Ca2N2F (C2/c, monoclinic) | HSE06 | mean atomic volume 14.8 Å^3/atom
orthorhombic strontium zirconium oxide (Pnma, orthorhombic) | LDA (remark: doubtful: it includes the strain energy of another functional's geometry) | enthalpy of formation -3.71 eV per atom; vs experimental value: formation enthalpy -1767.3 kJ/mol (298 K)
NbRuAl intermetallic (Cmcm, orthorhombic), cell parameters taken from ZrRuAl | HSE06 | density of states within about 0.2 eV of the Fermi energy 0.355 states/eV per atom
NiPtAl2 (P4/mmm), -0.8% uniaxial strain along [001] | r2SCAN+rVV10 | density of states within about 0.2 eV of the Fermi energy 0.399 states/eV per atom | average Fermi velocity 6.838 10⁵ m/s | E_strain 0.331 meV per atom | uniaxial stress (+ tensile, − compressive) -0.448 GPa
FeGa intermetallic (Cmcm, orthorhombic) | HSE06 (remark: not the ground state) | density of states within about 0.2 eV of the Fermi energy 0.243 states/eV per atom | spin polarization near the Fermi level -18.24 % | maximum site-projected spin moment 2.952 Bohr magnetons
half-Heusler ScPtSb (F-43m, cubic), -3% equibiaxial strain in (110), other strain components zero | PBEsol | E_strain 38.16 meV per atom | average of the two in-plane principal stresses (tension taken as positive) -10.41 GPa
Au2ZnSiS4 (Pmn2_1, orthorhombic), ε_biax = -3.6% in the (001) plane | r²SCAN | min. optical phonon freq. at Γ (imag. as negative) -35.00 cm^-1
LaY4Si2O12 (C2/m) | HSE06 | theoretical energy gap 0.00 eV
SrCu2GeSi (I4mm, tetragonal) | PBEsol | min. optical phonon freq. at Γ (imag. as negative) 74.36 cm^-1 | ρ_ab (phonon-limited, 300 K) 12.34 μΩ·cm | ρ_ph(300 K) along c 7.284 μΩ·cm | electron-phonon coupling constant λ 0.292 | 300 K electron mean free path 12.78 nm
FeB-type TiSi (Pnma), +0.5% biaxial strain in the (001) plane | r²SCAN | maximum distance from Ti to its first-shell neighbors 2.757 Å | ε_⊥ (normal to the (001) plane) -0.249 %
AuPdIn intermetallic (C2/m, monoclinic) | PBEsol | resistivity ρ at 300 K 11.9 μΩ·cm
Ba2Al3InSe4Te4 (Pm) | PBEsol | bulk modulus B 25 GPa
Cd2PbZnSTe3 (Amm2, orthorhombic) | r2SCANh+SOC | theoretical E_g^dir 0.859 eV
Zn3Al3Sb2AsSe3 (Cm) | HSE06 | enthalpy of formation -0.62 eV per atom
YRh2Sn intermetallic (I4/mmm, tetragonal), +4.5% shear, axes [110] and [001] | HSE06 | density of states within about 0.2 eV of the Fermi energy 0.261 states/eV per atom | average Fermi velocity 7.590 10⁵ m/s | E_strain 7.875 meV per atom | shear component of the stress tensor 3.214 GPa
bismuth oxyselenide (I4/mmm, tetragonal), ε_biax = +3% in the (110) plane | HSE06 | theoretical energy gap 1.02 eV
RuCuAl intermetallic (P4/nmm, tetragonal) | HSE06 | min. optical phonon freq. at Γ (imag. as negative) 124.1 cm^-1
ZrTaO4F (P222_1, orthorhombic) | TM | mean atomic volume 13.3 Å^3/atom
vanadium copper sulfide V2CuS4 (Imm2, orthorhombic), under 20 GPa | r²SCAN | mean atomic volume 14.0 Å^3/atom
rubidium lithium thorium oxide Rb2Li2ThO4 (C2/m, monoclinic) | r2SCAN+D3(BJ) | mean atomic volume 15.8 Å^3/atom
Ag8CuNi intermetallic (Cmmm, orthorhombic), ε_biax = -3% in the (001) plane | EAM (force field) | E_strain 10.39 meV per atom | average of the two in-plane principal stresses (tension taken as positive) -3.708 GPa
CsKSeF6 (P312) | r2SCAN0 | theoretical energy gap 6.84 eV
Tl2Ga3P3S3 (Pm, monoclinic), cell parameters taken from Tl2In3P3S3 | PBEsol | min. optical phonon freq. at Γ (imag. as negative) 30.62 cm^-1
strontium fluorotitanate (R-3m, rhombohedral) | r²SCAN | mean atomic volume 12.9 Å^3/atom
ScTiNi4 (F-43m) | MACE-MPA-0 (machine-learned potential) | enthalpy of formation -0.42 eV per atom
ordered Cd0.6Hg0.4S (I-4m2, tetragonal) | PET-OMat-S (machine-learned potential) | min. optical phonon freq. at Γ (imag. as negative) 26.80 cm^-1
AlBP2 (R3m) | r2SCAN-L | theoretical E_g^dir 1.675 eV
Ba3Se2Te (P-3m1, trigonal) | TM | mean atomic volume 38.1 Å^3/atom
CaPtN (P42/mmc) | SevenNet-l3i5 (machine-learned potential) | enthalpy of formation -0.75 eV per atom
Ga3BP4 (Pmm2) | HSE12s | theoretical energy gap 1.58 eV
barium rhodium arsenide BaRhAs2 (R-3m, rhombohedral) | r²SCAN | product of resistivity and electron mean free path in the ab plane 15.59 10⁻¹⁶ Ω m² | ρλ along the c-axis 35.76 10⁻¹⁶ Ω m²
β-plumbic oxide, ε_biax = +1.2% in the (100) plane | PET-OMAD-S (machine-learned potential) | mean atomic volume 14.4 Å^3/atom; vs experimental value: unstrained PbO2 (P42/mnm): volume 13.88 Å³/atom (diffraction)